First-principles data

Hf$_{6}$SnBi$_{2}$ in P$\bar{6}$2m by PET-OMat-S (machine-learned potential) => formation energy -0.11 eV per atom
GeH$_{3}$BCl$_{5}$NSi in P2$_{1}$/m by MACE-MPA-0+D3(BJ) (machine-learned potential) (remark: without LO-TO splitting) => highest zone-center phonon frequency 2079 cm⁻¹
AlW$_{8}$ in I4/mmm by OFR2 => density of states within about 0.2 eV of the Fermi level 0.537 states/eV per atom
LuTe in P$\bar{6}$m2 by PBEsol => volume 26.6 Å³ per atom [experimental value: LuTe (Fm-3m): volume = 26.48 Å³/atom (diffraction)]
In4GaSb5 in R-3m, at 1 GPa by r2SCAN => density of states within about 0.2 eV of the Fermi level 0.557 states/eV per atom
Hf$_{2}$Zr$_{5}$C$_{3}$N$_{4}$ in R3m by PET-OMat-S (machine-learned potential) (remark: without LO-TO splitting) => highest zone-center phonon frequency 644 cm⁻¹
Ga$_{4}$Se$_{3}$S in P3m1 by PET-OMat-S+D3(BJ) (machine-learned potential) => volume 23.7 Å³ per atom
Y$_{5}$Ge$_{2}$O$_{12}$ in C2/m, under uniaxial strain of -3.6% in the [100] direction, other dimensions fixed by PBEsol => density of states within about 0.4 eV of the Fermi level 0.658 states/eV per atom, energy relative to the unstrained cell 16.09 meV/atom, uniaxial stress, positive in tension -11.46 GPa